First-principles data

We ran DFT (PBEsol) on a two-dimensional structure of VSnTe4 (vanadium tin telluride) and found that its calculated band-gap energy is 0.00 eV.
When AsB3P2 in #119 (ε_[100] = -1%, uniaxial) is calculated with DFT (r2SCAN), the calculated band-gap energy is 1.23 eV.
When AlAs2B3Bi2 in #8 is calculated with DFT (LDA), the calculated band-gap energy is 0.00 eV.
We ran WC on AsBrCaSr in #123 and found that its calculated band-gap energy is 0.00 eV.
We ran HSE06@PBE on OsGe (osmium germanide) in #198 (under biaxial strain of +0.8% in the (111) plane) and found that its calculated band-gap energy is 0.79 eV.
When AsAuNSc in #160 (pressurized to 3 GPa) is calculated with DFT (r2SCAN), the calculated band-gap energy is 0.00 eV.
We ran HSE06@PBE on Cd2SSeTe2Zn2 in #25 and found that its calculated band-gap energy is 1.24 eV.
When Mn2CuAl in Pmmm is calculated with DFT (PBE), the calculated band-gap energy is 0.00 eV.
We ran DFT (PBE) on C2SiTa in #186 (pressurized to 12 GPa) and found that its calculated band-gap energy is 0.00 eV.
We ran HSE06@PBE on a two-dimensional structure of Hf2S3Se4Sn2Te and found that its calculated band-gap energy is 0.54 eV.
We ran LAK on CaNdO6TaZn in #216 and found that its calculated band-gap energy is 0.00 eV.
When O6PbSnSrZr in #123 (pressurized to 2.5 GPa) is calculated with HSE06@PBE, the calculated band-gap energy is 3.83 eV.
When anti-Ruddlesden-Popper Sr4P2O in I4/mmm is calculated with HSE06@PBE, the calculated band-gap energy is 2.07 eV.
We ran PBEsol0 on Al2NP in #156 and found that its calculated band-gap energy is 0.76 eV.
Measurements on SiC (phase not stated) find a band gap of 3.2 eV. We ran DFT (LDA) on 18H-silicon carbide in #156 and found that its calculated band-gap energy is 1.95 eV.
We ran DFT (PBEsol) on intermetallic Ru2Pt in #12 (shear strain of +2.25% between the [001] and [010] directions) and found that its calculated band-gap energy is 0.00 eV.
Experimentally, GeS (Pnma) has a band gap of 1.8 eV (orthorhombic). We ran r2SCAN+rVV10 on orthorhombic germanium monosulfide in #62 and found that its calculated band-gap energy is 1.23 eV.
When O10PdPtS4 in #2 is calculated with HSE06@PBE, the calculated band-gap energy is 2.04 eV.
In experiments on unstrained BaTiO3 (P4mm), the band gap is 3.2 eV. We ran hybrid DFT (HSE06) on BaTiO3 (barium titanate) in #38 (under biaxial strain of -1% in the (010) plane) and found that its calculated band-gap energy is 3.58 eV.
In experiments on GaAs (sphalerite, F-43m), the band gap is 1.43 eV (at Γ). When wurtzite gallium arsenide in #186 is calculated with PW91, the calculated band-gap energy is 0.15 eV.
Experimentally, TiO2 (anatase, I41/amd) at ambient pressure has a band gap of 3.2 eV. When cubic titanium dioxide in #225 (pressurized to 6 GPa) is calculated with hybrid DFT (HSE06), the calculated band-gap energy is 2.65 eV.
When TaNbO5 (tantalum niobium oxide) in #10 (under biaxial strain of +1.5% in the (001) plane) is calculated with DFT (PBE), the calculated band-gap energy is 1.74 eV.
We ran HSE06@PBE on SeS2 (selenium disulfide) in #5 and found that its calculated band-gap energy is 2.14 eV.
When unstrained BN (hexagonal, P63/mmc) is measured, the band gap is 6.4 eV (approximate). When h-BN in P63/mmc (-0.8% uniaxial strain along [0001]) is calculated with rev-vdW-DF2, the calculated band-gap energy is 3.44 eV.